PET-OMat-S (machine-learned potential) gives NiPdGeSi in Pm a shear modulus (Hill average) of 53.23 GPa and a Young's modulus (Hill average) of 141.4 GPa. MACE-MPA-0 (machine-learned potential) gives Pt3Al in Pm-3m a shear modulus (Hill average) of 86.42 GPa, a Young's modulus (Hill average) of 230.8 GPa, an elastic constant C11 of 308.3 GPa, an elastic constant C12 of 196.2 GPa, an elastic constant C44 of 115.5 GPa and a Poisson's ratio (Hill average) of 0.335. MACE-MPA-0 (machine-learned potential) gives TiW$_{3}$Al$_{2}$C$_{2}$ in P$\bar{3}$m1, no. 164 (P$\bar{3}$m1 ordering, 17% unlike pairs) a shear modulus (Hill average) of 109.5 GPa, a Young's modulus (Hill average) of 280.4 GPa, a highest zone-centre vibration of the computed cell of 606.4 cm⁻¹ and an energy relative to the P3m1 order of -0.353 meV/atom. PET-OMat-S+D3(BJ) (machine-learned potential) predicts that In$_{2}$SeS in Pnma, no. 62 has a shear modulus (Hill average) of 15.89 GPa, a Young's modulus (Hill average) of 40.24 GPa, a highest zone-centre vibration of the computed cell of 280.1 cm⁻¹, an energy relative to the Pm order of 0.498 meV/atom and a Poisson's ratio (Hill average) of 0.266. PW91 predicts that cubic AlP has a shear modulus (Hill average) of 47.31 GPa, a Young's modulus (Hill average) of 119.3 GPa, an elastic constant C11 of 126.4 GPa, an elastic constant C12 of 61.65 GPa and an elastic constant C44 of 61.00 GPa. PET-MAD-S 1.6 (machine-learned potential) gives TaVP$_{2}$ in Pmm2, no. 25 a shear modulus (Hill average) of 117.4 GPa, a Young's modulus (Hill average) of 287.4 GPa, a Poisson's ratio (Hill average) of 0.224, a longitudinal speed of sound in a polycrystal of 6.269 km/s, a transverse speed of sound in a polycrystal of 3.740 km/s and an elastic Debye temperature of 505.1 K. r2SCAN meta-GGA gives altaite (PbTe) a shear modulus (Hill average) of 26.28 GPa, a Young's modulus (Hill average) of 65.25 GPa, an elastic constant C11 of 114.1 GPa, an elastic constant C12 of 6.03 GPa and an elastic constant C44 of 15.48 GPa. Measurements on PbTe (Fm-3m) find a shear modulus of 23.1 GPa, a Young's modulus of 56.9 GPa, a C11 of 107.95 GPa (altaite, 298 K), a C12 of 7.68 GPa (rock salt, single crystal) and a C44 of 13 GPa (rock salt, 300 K). PBE+D3(BJ) predicts that cubic TiS$_{2}$ has a shear modulus (Hill average) of 33.81 GPa, a Young's modulus (Hill average) of 84.40 GPa, an elastic constant C11 of 87.82 GPa, an elastic constant C12 of 39.92 GPa, an elastic constant C44 of 42.59 GPa and a Poisson's ratio (Hill average) of 0.248. WC gives perovskite KMgF$_{3}$ in Pm$\bar{3}$m, no. 221 a shear modulus (Hill average) of 46.30 GPa, a Young's modulus (Hill average) of 114.1 GPa, an elastic constant C11 of 136.0 GPa, an elastic constant C12 of 38.43 GPa and an elastic constant C44 of 44.70 GPa. In experiments on it, the shear modulus is 48.86 GPa (cubic perovskite, 298 K, Hill average of single-crystal elastic constants, ultrasonic pulse), the C11 is 138 GPa, the C12 is 44.1 GPa (298 K, ultrasonic pulse superposition) and the C44 is 50 GPa (298 K, ultrasonic pulse superposition). PET-MAD-S 1.6 (machine-learned potential) gives ZrSiO in P4/nmm, no. 129 a shear modulus (Hill average) of 116.5 GPa, a Young's modulus (Hill average) of 283.4 GPa, an elastic constant C11 of 294.8 GPa, an elastic constant C12 of 112.3 GPa, an elastic constant C13 of 66.42 GPa and an elastic constant C33 of 423.3 GPa. PET-MAD-S 1.6 (machine-learned potential) predicts that NbSi$_{4}$C$_{5}$ in P3m1, no. 156 (remark: doubtful: the cell is unstable against strain in DFT) has a shear modulus (Hill average) of 127.7 GPa, a Young's modulus (Hill average) of 317.2 GPa, an elastic constant C11 of 418.5 GPa, an elastic constant C12 of 93.11 GPa, an elastic constant C13 of 89.16 GPa and an elastic constant C33 of 470.4 GPa. PET-OMAD-S (machine-learned potential) predicts that InAl$_{2}$P$_{3}$ in P3m1, no. 156 (cell parameters taken from InAl$_{2}$As$_{3}$) has a shear modulus (Hill average) of 35.56 GPa, a Young's modulus (Hill average) of 85.13 GPa, an elastic constant C11 of 99.24 GPa, an elastic constant C12 of 23.44 GPa, an elastic constant C13 of 16.67 GPa and an elastic constant C33 of 109.4 GPa. RPBE gives ScYN$_{2}$ in P4/mmm, no. 123 a shear modulus (Hill average) of 128.9 GPa, a Young's modulus (Hill average) of 307.1 GPa, an elastic constant C11 of 340.4 GPa, an elastic constant C12 of 67.82 GPa and an elastic constant C13 of 87.18 GPa. PBE+D3(BJ) predicts that InGaO3 in P63/mmc has a shear modulus (Hill average) of 72.35 GPa, a Young's modulus (Hill average) of 190.6 GPa, an elastic constant C11 of 260.3 GPa, an elastic constant C12 of 141.6 GPa and an elastic constant C13 of 123.4 GPa. PET-OMat-S+D3(BJ) (machine-learned potential) gives Mo$_{4}$SSe$_{3}$Te$_{4}$ in P3m1, no. 156 a shear modulus (Hill average) of 32.66 GPa, a Young's modulus (Hill average) of 81.39 GPa, an elastic constant C11 of 151.1 GPa, an elastic constant C12 of 48.21 GPa, an elastic constant C13 of 16.48 GPa and an elastic constant C33 of 66.61 GPa. PET-OMat-S (machine-learned potential) predicts that CaHfPd10 in P6/mmm has a shear modulus (Hill average) of 52.13 GPa, a Young's modulus (Hill average) of 138.5 GPa, an elastic constant C11 of 210.9 GPa, an elastic constant C12 of 107.6 GPa, an elastic constant C13 of 82.17 GPa and an elastic constant C33 of 242.8 GPa. PET-OMat-S (machine-learned potential) predicts that WRu$_{6}$ in I4/mmm, no. 139 has a shear modulus (Hill average) of 142.8 GPa, a Young's modulus (Hill average) of 367.3 GPa, a Poisson's ratio (Hill average) of 0.286, a longitudinal speed of sound in a polycrystal of 6.000 km/s, a transverse speed of sound in a polycrystal of 3.285 km/s and an elastic Debye temperature of 450.7 K. PET-OMAD-S (machine-learned potential) gives Hg2MgS2Se in I-4m2 a shear modulus (Hill average) of 15.26 GPa, a Young's modulus (Hill average) of 41.88 GPa, an elastic constant C11 of 81.99 GPa, an elastic constant C12 of 35.84 GPa, an elastic constant C13 of 48.97 GPa and an elastic constant C33 of 60.35 GPa. MEAM (force field) predicts that Pt$_{2}$Cu$_{3}$ in R$\bar{3}$m, no. 166 has a shear modulus (Hill average) of 55.45 GPa, a Young's modulus (Hill average) of 151.6 GPa, an elastic constant C11 of 299.1 GPa, an elastic constant C12 of 159.1 GPa, an elastic constant C13 of 143.1 GPa and an elastic constant C33 of 235.6 GPa. GGA-PBE gives In2AlPAs2 in Imm2 a shear modulus (Hill average) of 30.96 GPa, a Young's modulus (Hill average) of 78.88 GPa and a hole mass (harmonic mean over directions) of 0.076 m_e. GGA-PBE predicts that Al$_{4}$PN$_{3}$ in P$\bar{4}$3m, no. 215 (remark: doubtful) has a shear modulus (Hill average) of 74.67 GPa, a Young's modulus (Hill average) of 191.9 GPa, an elastic constant C11 of 215.6 GPa, an elastic constant C12 of 115.6 GPa, an elastic constant C44 of 97.66 GPa and a Poisson's ratio (Hill average) of 0.285. MACE-MPA-0 (machine-learned potential) predicts that ZrTi$_{3}$CrN$_{5}$ in I4mm, no. 107 has a shear modulus (Hill average) of 124.2 GPa, a Young's modulus (Hill average) of 318.4 GPa, an elastic constant C11 of 423.1 GPa, an elastic constant C12 of 197.4 GPa, an elastic constant C13 of 126.7 GPa and an elastic constant C33 of 445.6 GPa. SevenNet-l3i5+D3(BJ) (machine-learned potential) gives beta-Sn3N4 in P63/m a shear modulus (Hill average) of 34.42 GPa, a Young's modulus (Hill average) of 93.36 GPa, an elastic constant C11 of 145.8 GPa, an elastic constant C12 of 94.61 GPa, an elastic constant C13 of 67.35 GPa and an elastic constant C33 of 230.9 GPa. In the lab, Sn3N4 (γ, spinel, Fd-3m) shows a shear modulus of 64 GPa (nanoindentation). PET-OMAD-S (machine-learned potential) gives TlAlPAs in Pmm2, no. 25 a shear modulus (Hill average) of 28.05 GPa, a Young's modulus (Hill average) of 73.04 GPa, a Poisson's ratio (Hill average) of 0.302, a longitudinal speed of sound in a polycrystal of 4.188 km/s, a transverse speed of sound in a polycrystal of 2.230 km/s and an elastic Debye temperature of 254.3 K.